Computed values

* S4 Sn5 Te1 (space group No. 166): PBEsol (remark: without LO-TO splitting) maximum zone-center phonon frequency (no LO-TO splitting) 222 1/cm
* Ca1 In1 Li1 Lu1 (space group No. 216): SevenNet-l3i5 (machine-learned potential) (remark: without LO-TO splitting) maximum zone-center phonon frequency (no LO-TO splitting) 194 1/cm
* Zr2N2Te (space group P63/mmc), at 5 GPa: PBEsol (remark: without LO-TO splitting) maximum zone-center phonon frequency (no LO-TO splitting) 587 1/cm
* Sr4Au4As3P (space group Imm2), -0.5% biaxial strain in the (001) plane: PBEsol (remark: without LO-TO splitting) maximum zone-center phonon frequency (no LO-TO splitting) 309 1/cm
* Na1 Pt2 Se3 (space group No. 166): r2SCAN (remark: without LO-TO splitting) maximum zone-center phonon frequency (no LO-TO splitting) 225 1/cm
* Ta3Tl (space group P4/mmm), at 4.5 GPa: HSE06 (remark: without LO-TO splitting) maximum zone-center phonon frequency (no LO-TO splitting) 193 1/cm
* Sc3Ag2Zn (space group P4/mmm), on the lattice of Sc3Cu2Zn: HSE06 (remark: without LO-TO splitting) maximum zone-center phonon frequency (no LO-TO splitting) 232 1/cm
* inverse Heusler Mn2RuSn, lattice parameters set to Mn2FeSn values: PBEsol (remark: doubtful; without LO-TO splitting) maximum zone-center phonon frequency (no LO-TO splitting) 278 1/cm
* Ag1 Al1 O2 (space group No. 194), (0001) in-plane biaxial strain of -1%: PBEsol (remark: without LO-TO splitting) maximum zone-center phonon frequency (no LO-TO splitting) 795 1/cm; vs measured: unstrained Ag1 Al1 O2 (3-layer polytype, R-3m): highest zone-centre phonon 711 cm⁻¹ (powder, Raman)
* Ba2 Bi1 N1 Sr1 (space group No. 123): LDA (remark: without LO-TO splitting) maximum zone-center phonon frequency (no LO-TO splitting) 154 1/cm
* Au2 Ca1 Sr1 Zn1 (space group No. 44): r2SCAN (remark: without LO-TO splitting) maximum zone-center phonon frequency (no LO-TO splitting) 163 1/cm
* Hf3SnC (space group Pm-3m): PET-OMat-S (machine-learned potential) (remark: without LO-TO splitting) maximum zone-center phonon frequency (no LO-TO splitting) 532 1/cm
* tetradymite-type Bi2Te2Se (space group R-3m): GFN1-xTB (tight binding) (remark: without LO-TO splitting) maximum zone-center phonon frequency (no LO-TO splitting) 179 1/cm; vs measured: highest zone-centre phonon 154.7 cm⁻¹ (4 K, Raman scattering)
* Be6 O1 S5 (space group No. 157), (0001) in-plane biaxial strain of +1.6%: PBEsol+D3(BJ) (remark: without LO-TO splitting) maximum zone-center phonon frequency (no LO-TO splitting) 686 1/cm
* Heusler ZrAu2In (space group Fm-3m): PBEsol (remark: without LO-TO splitting) maximum zone-center phonon frequency (no LO-TO splitting) 135 1/cm
* Mo6 Ta4 Ti1 Zr1 (space group No. 12): PET-OMat-S (machine-learned potential) (remark: without LO-TO splitting) maximum zone-center phonon frequency (no LO-TO splitting) 243 1/cm
* Si1 Zn2 Zr1 (space group No. 123): PBEsol (remark: without LO-TO splitting) maximum zone-center phonon frequency (no LO-TO splitting) 323 1/cm
* CaZr2Ag2 (space group I4/mmm): PBEsol (remark: without LO-TO splitting) maximum zone-center phonon frequency (no LO-TO splitting) 218 1/cm
* Ge1 Pt1 Sn1 (space group No. 216): r2SCAN (remark: without LO-TO splitting) maximum zone-center phonon frequency (no LO-TO splitting) 158 1/cm
* Mg2 Ru1 Sc2 (space group No. 139): PET-OMat-S (machine-learned potential) (remark: without LO-TO splitting) maximum zone-center phonon frequency (no LO-TO splitting) 297 1/cm
* Cu2 Hg1 Se3 Sn1 Te1 (space group No. 8): PET-OMAD-S (machine-learned potential) (remark: without LO-TO splitting) maximum zone-center phonon frequency (no LO-TO splitting) 214 1/cm
* Cd1 Ni1 Si2 Y1 (space group No. 119): MACE-MPA-0 (machine-learned potential) (remark: without LO-TO splitting) maximum zone-center phonon frequency (no LO-TO splitting) 443 1/cm
* CrB-type YGe: r2SCAN (remark: without LO-TO splitting) maximum zone-center phonon frequency (no LO-TO splitting) 207 1/cm
* Mo2RuCu (space group Cmmm): HSE06 (remark: without LO-TO splitting) maximum zone-center phonon frequency (no LO-TO splitting) 248 1/cm
* L12 FePd3, (110) in-plane biaxial strain of +1.5%: MEAM (force field) (remark: without LO-TO splitting) maximum zone-center phonon frequency (no LO-TO splitting) 195 1/cm
* Cu3 Nb2 O8 (space group No. 2): PBEsol (remark: not the ground state; without LO-TO splitting) maximum zone-center phonon frequency (no LO-TO splitting) 767 1/cm; vs measured: highest zone-centre phonon 886 cm⁻¹ (powder, 295 K, Raman)
* In3 S1 Se1 Te1 (space group No. 156): PBEsol (remark: without LO-TO splitting) maximum zone-center phonon frequency (no LO-TO splitting) 150 1/cm
* Al1 Cu1 In1 Li1 Te4 (space group No. 82): r2SCAN (remark: without LO-TO splitting) maximum zone-center phonon frequency (no LO-TO splitting) 357 1/cm
* Ag1 Ga1 Sr1 Zn1 (space group No. 160): PBEsol (remark: without LO-TO splitting) maximum zone-center phonon frequency (no LO-TO splitting) 193 1/cm
* Al2 Zr1 (space group No. 191), uniaxial strain ∥ [1-100]: -3%: PET-MAD-S 1.6 (machine-learned potential) (remark: without LO-TO splitting) maximum zone-center phonon frequency (no LO-TO splitting) 434 1/cm
* Al1 Mn1 Ni1 W1 (space group No. 216), applied [001]–[110] shear of +4.5%: PBEsol (remark: without LO-TO splitting) maximum zone-center phonon frequency (no LO-TO splitting) 357 1/cm
* Ba1 Ni3 (space group No. 166): SevenNet-0 (machine-learned potential) (remark: without LO-TO splitting) maximum zone-center phonon frequency (no LO-TO splitting) 233 1/cm